Calculated properties

[PBE0] BeInAlTeSe3 (P1), at 1.5 GPa: calculated min. direct gap = 2.863 eV
[PBEsol] gamma-FeSi2, under biaxial strain of +3.6% in the (001) plane: mean atomic volume = 13.0 Å³ per atom [experiment: unstrained FeSi2 (P4/mmm): volume = 12.88 Å³/atom (diffraction)]
[PET-OMat-S+D3(BJ) (machine-learned potential)] AlSe2 (C2/m): mean atomic volume = 22.1 Å³ per atom
[PBEsol] Rb2YScS4 (P-3m1): calculated min. direct gap = 2.501 eV
[HISS] gamma-TiAl (P4/mmm), -2% uniaxial strain along [001]: density of states within about 0.2 eV of the Fermi energy = 0.505 states/eV per atom, mean Fermi velocity ⟨v_F⟩ = 5.964 10⁵ m/s, strain energy per atom = 3.301 meV atom⁻¹, axial stress under uniaxial loading (tensile positive) = -2.532 GPa
[optB88-vdW] TaHfMo4 (P-3m1): mean atomic volume = 16.8 Å³ per atom
[r2SCAN] Pb3SnS2Se2 (R-3m, rhombohedral) (remark: doubtful): conduction-band effective mass = 0.14 m0
[r2SCAN] TiS (P-6m2, hexagonal) (remark: without LO-TO splitting): highest phonon wavenumber at q = 0 (without LO–TO splitting) = 377 cm^-1
[PBEsol] CrNi2Ag (P4/mmm), at 5 GPa (remark: without LO-TO splitting): highest phonon wavenumber at q = 0 (without LO–TO splitting) = 318 cm^-1
[PBEsol] CaMg7 (P-6m2, hexagonal): ΔE_f = 0.00 eV/atom
[PET-OMAD-S (machine-learned potential)] ZrTi2AgN (P4/mmm, tetragonal) (remark: without LO-TO splitting): highest phonon wavenumber at q = 0 (without LO–TO splitting) = 634 cm^-1
[PBEsol] LiAgCl2 (I-42d): reciprocal of the direction-averaged inverse hole effective mass = 2.549 m0, isotropic shear modulus μ (Hill approximation) = 4.58 GPa, VRH Young's modulus = 13.07 GPa, elastic modulus C11 = 33.52 GPa, elastic modulus C12 = 28.78 GPa